compound, symmetry, case, method, remark, result, lab value
tetragonal AuCuSn, I4mm, -, SevenNet-0 (machine-learned potential), -, formation energy -0.01 eV per atom, -
cubic GaHfRhRu, F-43m, (001)-plane biaxial strain: +1.5%, PET-OMat-S (machine-learned potential), without LO-TO splitting, highest Γ-point phonon frequency 205 1/cm, -
tetragonal Al8NP7, P-4m2, -, r2SCAN+D4, -, theoretical electronic band gap 1.23 eV, -
hexagonal CaI2, P-62m, -, r²SCAN, -, highest zone-center phonon frequency of the computed cell 137.1 1/cm, -
rhombohedral IMg2P, R3m, -, r²SCAN, -, density ρ 3.361 g/cm^3; average distance from each atom to its closest neighbor 2.687 Å; lattice constant a 4.006 Å; length of lattice vector c 22.03 Å; average Mg-site bond length (3 nearest neighbors) 2.600 Å, -
CoSn2I6, C2/m, on the lattice of CoPb2I6, r²SCAN, -, max. atomic spin moment ms 2.541 μ_B, -
cubic CoInMnNi, F-43m, -, PET-OMat-S (machine-learned potential), -, formation energy -0.04 eV per atom, -
trigonal Al6CuIr2, P-3m1, -, PET-OMAD-S (machine-learned potential), -, lowest zone-center optical phonon frequency (negative if imaginary) 65.07 1/cm, -
tetragonal BiO2Y2, I4/mmm, "ε_biax = +2.4% in the (100) plane, all other strains zero", HSE06, -, lowest zone-center optical phonon frequency (negative if imaginary) 46.63 1/cm, -
Li2InBiTe4, P2/m, -, HSE06, -, theoretical electronic band gap 0.24 eV, -
orthorhombic ordered Sc0.5In0.5N, Pmm2, -, PET-OMat-S (machine-learned potential), -, isotropic shear modulus μ (Hill approximation) 104.0 GPa; E_VRH 260.8 GPa; Poisson's ratio from the Hill-averaged bulk and shear moduli 0.254; polycrystalline longitudinal sound velocity 7.051 km s⁻¹; shear sound speed (polycrystalline) 4.049 km s⁻¹; Debye temperature from elastic constants 580.2 K, -
monoclinic Ga2N6Sc3Y, P2/m, -, PBEsol, -, mh* (harmonic average over directions) 0.293 m₀; isotropic shear modulus μ (Hill approximation) 116.5 GPa; E_VRH 290.4 GPa; Poisson's ratio from the Hill-averaged bulk and shear moduli 0.246; polycrystalline longitudinal sound velocity 7.927 km s⁻¹, -
trigonal Al8As3P4Sb, P3m1, -, r²SCAN, -, lowest zone-center optical phonon frequency (negative if imaginary) 37.04 1/cm, -
ferroelectric LiNbO3, R3c, (11-20)-plane biaxial strain: +0.5%, r²SCAN, without LO-TO splitting, highest Γ-point phonon frequency 886 1/cm, "unstrained LiNbO3 (R-3): highest zone-centre phonon 738 cm⁻¹ (powder, Raman scattering)"
tetragonal La2O2Zn, I4/mmm, -, HSE06, -, theoretical electronic band gap 0.00 eV, -
orthorhombic Bi2CaS4, Cmcm, -, r²SCAN, -, atomic volume 25.3 Å^3/atom, -